Q: What does r²SCAN give for sodium metatantalate (R$\bar{3}$)?
A: The average volume per atom is 12.8 Å3/atom.
Experimentally, NaTaO3 (Pnma) has a volume of 11.74 Å³/atom (diffraction).

Task: estimate the PBEsol result for wurtzite BeO (P63mc) (+2% uniaxial strain along [1-100]) (remark: without LO-TO splitting).
Answer: highest phonon wavenumber at q = 0 (without LO–TO splitting) 862 cm⁻¹
In the lab, unstrained BeO (bromellite, P63mc) shows a highest zone-centre phonon of 1097 cm⁻¹ (Raman).